Simulation summary

We ran PET-OMat-S (machine-learned potential) on Sr3Ag2Zn2P4 (P-3m1) and found that its Voigt–Reuss–Hill shear modulus is 35.02 GPa, its Hill-averaged Young's modulus is 87.40 GPa, its C11 is 119.8 GPa, its C12 is 41.60 GPa, its C13 is 29.09 GPa and its C33 is 88.98 GPa.

We ran HSEsol on TiMoC (Cm, monoclinic) and found that its density of states within about 0.2 eV of the Fermi energy is 0.308 states/eV per atom.

When Ga2BP3 (Imm2, orthorhombic) is calculated with optB88-vdW, the volume per atom is 17.4 Å^3/atom.

When BaPbZr2O6 (Imm2, orthorhombic) is calculated with SevenNet-l3i5+D3(BJ) (machine-learned potential), the enthalpy of formation is -2.90 eV per atom.

We ran HSE12s on CaCdCu4O6 (Pmm2, orthorhombic) (+3% (100) biaxial strain, out-of-plane dimension fixed) and found that its theoretical electronic band gap is 0.00 eV.

When HfZrGe2O8 (I-4, tetragonal) is calculated with BEEF-vdW, the electron band mass is 0.86 mₑ.

When La3LuO6 (P3m1, trigonal) (uniaxial strain ∥ [0001]: +3.6%, transverse dimensions constant) is calculated with GGA-PBEsol, the min. optical phonon freq. at Γ (imag. as negative) is 49.08 cm⁻¹, the average ε∞ is 4.782, the direction-averaged n(0) is 2.187 and the ne − no is -0.040.

When HfTi2Re (Immm, orthorhombic) is calculated with GGA-PBEsol, the min. optical phonon freq. at Γ (imag. as negative) is 111.7 cm⁻¹.

We ran MS2 on Pd2AlSn3 (Pn-3m) (remark: doubtful) and found that its density of states within about 0.4 eV of the Fermi energy is 0.383 states/eV per atom.

We ran HSE06 on Y3AuAg2 (P-3m1, trigonal) and found that its enthalpy of formation is -0.54 eV per atom.

When Fe2As (P4/nmm) is calculated with r²SCAN+rVV10, the theoretical electronic band gap is 0.00 eV. Measurements on it find a band gap of 0 eV (metallic, no gap).

We ran HSE06 on Mg2Cd3Te5 (R-3m, rhombohedral) and found that its density of states within about 0.2 eV of the Fermi energy is 0.186 states/eV per atom.

When LuTaSe4 (P2/c) is calculated with r²SCAN, the hole effective mass mh* harmonically averaged over directions is 0.338 mₑ.

When WMoPtAl9 (P312) is calculated with WC, the density of states within about 0.4 eV of the Fermi energy is 0.378 states/eV per atom.

We ran r²SCAN on K2CdSiS4 (I-42m, tetragonal) (remark: without LO-TO splitting) and found that its top zone-centre optical mode is 495 cm⁻¹.

When chalcopyrite AgInSe2 (I-42d) is calculated with r²SCAN0, the theoretical electronic band gap is 1.89 eV. Measurements on it find a band gap of 1.23 eV (approximate value).